[PBEsol] CsRbPdBrCl5 (Imm2): volume = 28.3 Å³/atom
[PBEsol] Zn2Ga3AlO8 (R-3m), neutral Ga-on-Zn antisite, 28-atom cell, from the pure elements: E_f = 1.10 eV
[PBEsol] 2H-CuGaO2 (P63/mmc), (11-20) surface, 5.9 Å film: electron affinity χ = 4.15 eV
[PBEsol] Li2MgSi (P-43m), Pt_Li (site 1 of 3), 1 in 16: ΔE_sub = -0.90 eV
[PET-MAD-S 1.6+D3(BJ) (machine-learned potential)] In2TeSe (P3m1), 2D sheet, 1 layer: energy of cleavage = 0.29 J/m^2
[rev-vdW-DF2] Mo4S3Te5 (Pm): volume = 22.7 Å³/atom
[vdW-DF2] PbO (Pmn21), sheet, 1 layer: calculated E_g (direct) = 2.257 eV [experiment: bulk PbO (P4/nmm): smallest direct gap 2.84 eV (300 K, optical absorption)]
[MACE-MPA-0 (machine-learned potential)] Na2Li4MnCl8 (I4/mmm): VRH shear modulus G = 13.15 GPa, polycrystalline Young's modulus (Hill) = 33.50 GPa, frequency of the highest optical mode at Γ in the computed cell = 311.3 cm^-1, enthalpy of mixing ΔH_mix from the Fm-3m end members Na6MnCl8 and Li6MnCl8 = 23.27 meV/atom, Poisson's ratio (Hill) = 0.274, isotropic aggregate V_P = 4.374 km s⁻¹
[r2SCAN] MoReS2Se2 (P1), Vac_Se (q = 0) (site 4 of 4), 24-atom cell, from the pure elements (remark: doubtful: it includes the strain energy of another functional's geometry): E_f = 1.07 eV
[HSE06] orthorhombic tridymite (silicon dioxide) (C2221), Al_Si, 1 in 12: calculated width of the largest electronic gap close to E_F = 6.549 eV, calculated highest occupied to lowest unoccupied eigenvalue gap = 0.308 eV, cell spin magnetic moment = 1 μB, largest single-site spin moment (m_max) = 0.235 μB [experiment: undoped SiO2 (amorphous, fused silica): band gap 9.0 eV (298 K)]
[PBEsol] α-silicon nitride, S_N (site 3 of 4), 1 in 16: lattice parameter a = 7.861 Å, unit cell dimension c = 5.720 Å, average nearest-neighbor distance at the 3-coordinate dopant site = 2.206 Å, atomic volume change ΔΩ/Ω_0 = 3.179 %
[r2SCAN] La4ZrSi2O12 (R-3) (remark: doubtful: the cell and its end members may not have kept one structure): enthalpy of mixing ΔH_mix from the R-3 end members La4Zr3O12 and La4Si3O12 = 7.995 meV/atom
[LDA] InLiO (P4/mmm): volume = 12.7 Å³/atom
[PBEsol] Ni4As3Bi(100) surface (Imm2), 7.3 Å film: calculated band gap = 0.00 eV
[PBE] Zn5Se2Te3(11-20) surface (R3m), 8.5 Å film: calculated E_g (direct) = 1.674 eV
[r2SCAN] TaSn2S3Se3, 2D sheet (remark: doubtful): workfunction = 5.51 eV
[r2SCAN+D3(BJ)] 2H-tin(IV) sulfide (P-3m1), 2D sheet, 2 layers: ionization energy = 7.03 eV [experiment: SnS2 (P-3m1): ionisation energy 6.44 eV (single crystal, 300 K, slight surface contamination, possible band bending, XPS)]
[HSE06@PBE] MgZnO2 (P3m1), (11-20) surface, 9.8 Å film: calculated E_g (direct) = 3.867 eV [experiment: MgZnO2 (alloy, P63mc): band gap 4.5 eV (film)]
[PET-OMAD-S (machine-learned potential)] Ga2AlInAs3Sb (Pmm2): isotropic aggregate V_P = 4.305 km s⁻¹, transverse sound velocity v_t of the polycrystalline aggregate = 2.371 km s⁻¹, θ_D^el = 267.8 K
[AM05] magnesium iodide, Cu_Mg in a sheet, 1 in 12: workfunction = 5.87 eV
[SevenNet-l3i5 (machine-learned potential)] Hf2Zr3NbN6 (P2/m), S_N (next to 1 Hf, 1 Nb and 4 Zr), 1 in 12: ΔE_sub = 1.65 eV
[PW91] BaPb (Cmcm): electronic density of states near the Fermi level (within about 0.2 eV) = 0.430 states/eV per atom
[HSE06@PBE] alpha-alane(11-20) surface, 9.0 Å film (remark: doubtful: the step to a band edge, which was taken from another method's bands, may not hold here): calculated band gap = 3.02 eV [experiment: bulk AlH3 (R-3c): optical gap 3.72 eV (powder, UV-vis diffuse reflectance absorption edge)]
[rVV10] WMoS2Te2 (Cm): bulk modulus K = 44 GPa
[PBE+D3(BJ)] HfTiSe2Te2 (P3m1) (remark: doubtful): electronic density of states near the Fermi level (within about 0.4 eV) = 0.344 states/eV per atom
[RPBE] α-NaFeO2-type potassium bismuth sulfide(11-20) surface, 6.1 Å film: electron affinity χ = 3.21 eV
[PBE] PbSnSe2Te (R3m), sheet, 1 layer (remark: doubtful): workfunction = 5.90 eV
[LDA] IrSn2 (Fm-3m), (111) surface, 11.0 Å film: workfunction = 4.53 eV
[r2SCAN] HfZrV4H8 (I-4) (remark: doubtful: it includes the strain energy of another functional's geometry): E_f = -0.36 eV/atom
[vdW-DF-cx] HfTiN2Cl2 (P21/m), sheet, 2 layers: electron affinity χ = 5.31 eV
[PBE] PtHg2GaPb2 (R-3m), Al_Ga, 1 in 4 (remark: doubtful): ΔE_sub = 0.15 eV
[PBE] rhombohedral Al4C3 (R-3m), (11-20) surface, 6.7 Å film: ionization energy = 4.74 eV